First-principles data

| Compound | Space group | Case | Theory | Remark | Result | experimental value |
|---|---|---|---|---|---|---|
| fcc iridium (111) | Fm-3m | - | r2SCAN | - | WF 5.53 eV | work function = 5.76 eV (fcc, single crystal, (111) face, field emission retarding potential) |
| Li16Cu32GaGe3Si12 | I4mm | - | r2SCAN, from the optical spectrum | - | Drude plasma energy ħω_p 4.73 eV | - |
| ZnIn2SnN4 | Pmn21 | (110) surface | r2SCAN+rVV10 | - | specific surface energy 1.57 J m⁻² | - |
| La5GaSe4 | I4/m | - | r2SCAN | - | ρ(300 K) for 8 nm × 8 nm wire (r2SCAN, SOC-corrected where applicable) 50.1 micro-ohm cm; Drude relaxation time at 300 K (r2SCAN, with any spin-orbit correction) 14.4 fs; electrical resistivity due to phonon scattering at 77 K in the Ziman approximation, using r2SCAN with any correction for spin-orbit interaction 6.61 micro-ohm cm; r2SCAN plasma frequency 3.04 eV; temperature coefficient of the phonon-limited resistivity at 300 K (r2SCAN, with any spin-orbit correction) 0.352 % per K; resistivity anisotropy ρ_max/ρ_min (r2SCAN, with any spin-orbit correction) 1.37 | - |
| Mn4Ni3As4 (110) | P-43m | - | r2SCAN | - | specific surface energy 1.26 J m⁻² | - |
| Li6Hf2Zr5TiNi8In6Pb2 | Cm | - | r2SCAN | without scattering by electrons | isotopically pure average lattice thermal conductivity at 300 K (r2SCAN, BTE) 0.84 W/(m K) | - |
| TaPtAl | Pnma | spin-unpolarized | HSE06 | - | formation energy -0.76 eV atom⁻¹ | - |
| Cs4GaAlSb2Te2 (100) | C2 | - | r2SCAN | - | E_vac − E_VBM 2.73 eV | - |
| PrZn3P3 | P63/mmc | - | r2SCAN | - | crystal density 5.05 g/cm3; signed distance to the hull of all other phases (positive above) -22 meV atom⁻¹ | - |
| AlAs (aluminium arsenide) | P42/mnm | - | r2SCAN+rVV10 | - | volume per atom 23.8 Å3/atom | AlAs (F-43m): volume = 22.67 Å³/atom (diffraction) |
| 3R-tungsten(IV) selenide | - | - | r2SCAN | - | ion-clamped dielectric constant (r²SCAN) 11.69 | - |
| In3S4 | C2/m | (100) surface | r2SCAN | - | E_vac − E_VBM 5.64 eV | - |